Calculated properties

formula, space group, system, theory, volume [Å³/atom], expt.
La₂N, P-3m1, -, DFT (PBEsol), 25.2, -
alpha-Ti, P63/mmc, -, MEAM (force field), 17.6, volume 17.66 Å³/atom (diffraction)
PbCdSTe, R3m, -, HISS, 32.7, -
TaMo, Fd-3m, -, HSE03, 16.5, -
CuTaO3, C2/m, -, hybrid DFT (HSE06), 14.1, -
Al₃N₂As, Cm, -, DFT (r2SCAN), 13.9, -
Pb₂SnMgSe₄, Pm, -, MACE-MPA-0 (machine-learned potential), 33.2, -
antiperovskite Mg₃NSb, -, -1.6% isotropic strain within the (001) plane, DFT (PBEsol), 16.0, -
MoVS4, P2/m, -, HSE06+D3(BJ), 16.0, -
Ba3SiSe3SO, Cm, -, DFT-LDA, 28.0, -
HfSiO4, I41/amd, -, DFT-LDA, 10.6, volume 10.73 Å³/atom (diffraction)
LiCa₂PSe, P4/mmm, -1.5% isotropic strain within the (001) plane, DFT (r2SCAN), 25.4, -
TiGeO₄, Cmmm, under 5 GPa pressure, DFT (PBEsol), 9.7, -
SrO₂ (strontium peroxide), C2/c, -1.5% isotropic strain within the (001) plane, DFT (PBEsol), 14.6, unstrained SrO2 (I4/mmm): volume 13.76 Å³/atom (diffraction)
Zr₂N₂S, I4/mmm, -, AM05, 20.3, Zr2N2S (P-3m1): volume 14.43 Å³/atom (diffraction)
Cd3Zn3S2Se4, P3m1, -, DFT-LDA, 23.5, -
ordered ScP₀.₂₅As₀.₇₅, Cmmm, -, r²SCAN+SOC, 20.1, -
SrLaFe₂O₆, Fm-3m, -, SevenNet-l3i5 (machine-learned potential), 12.1, -
ordered Al₀.₄Ga₀.₆P₀.₈Sb₀.₂, R3m, -, hybrid DFT (HSE06), 22.0, -
CuIn₂PSe₂, I-4m2, under 8 GPa pressure, SCAN+rVV10, 22.3, -
RuRh₂Pd, P4/mmm, -, MACE-MPA-0 (machine-learned potential), 14.4, -
KAlSbH, R3m, -, DFT (PBEsol), 25.6, -
Sc3HfZr2Ni6, C2/m, +1% biaxial strain in the (001) plane, DFT (PBEsol), 15.6, -
LaAgMo₂O₈ (silver lanthanum molybdate), I-4, -1.5% isotropic strain within the (001) plane, DFT (PBEsol), 13.4, -